Computed values

Task: estimate the EV93 result for Pb₄CdS₃Se₂ (11-20) (No. 160) (8.3 Å film).
Answer: CBM depth below vacuum 2.6 eV

Q: What does SOGGA give for In₂Ga₃AsSb₄ (11-20) (No. 160) (6.6 Å film)?
A: The CBM depth below vacuum is 4.5 eV.

Task: estimate the PBEsol+D3 result for the (010) facet of Li₂O (lithium oxide) (No. 62) (9.3 Å film).
Answer: CBM depth below vacuum 1.2 eV

Q: What does EV93 give for LaPdGeN (100) (No. 129) (3.9 Å film)?
A: The CBM depth below vacuum is 2.5 eV.

Q: What does mBEEF give for CaTlSbCl₆ (11-20) (No. 149) (7.0 Å film)?
A: The CBM depth below vacuum is 3.7 eV.

Task: estimate the hybrid DFT (HSE06) result for LuMoO₄Cl (010) (No. 2) (11.9 Å film).
Answer: CBM depth below vacuum 4.8 eV

Q: What does DFT (r2SCAN) give for the (110) surface of PbSnO3 (C2/m) (12.7 Å film)?
A: The CBM depth below vacuum is 3.2 eV.

As measured, ZrSe2 (P-3m1) has an electron affinity of 5.02 eV ((001) face, photoemission threshold minus known band gap).
Task: estimate the HSE12 result for a sheet of ZrSe2 (P63mc) (2 layers).
Answer: CBM depth below vacuum 5.0 eV

Q: What does N12-SX give for a slab model of the (11-20) surface of KZnP (about 8 Å thick, with Cs for the outermost K)?
A: The CBM depth below vacuum is 1.3 eV.

Q: What does rVV10 give for a 2D sheet of Mo₂STe₃ (No. 12) (2 layers)?
A: The CBM depth below vacuum is 3.9 eV.

Task: estimate the HSE06@PBE result for SnGeSeTe (11-20) (No. 160) (4.2 Å film).
Answer: CBM depth below vacuum 3.7 eV

Task: estimate the rev-vdW-DF2 result for a 2D sheet of SnZnSSe (No. 160) (3 layers) (remark: doubtful).
Answer: CBM depth below vacuum 4.2 eV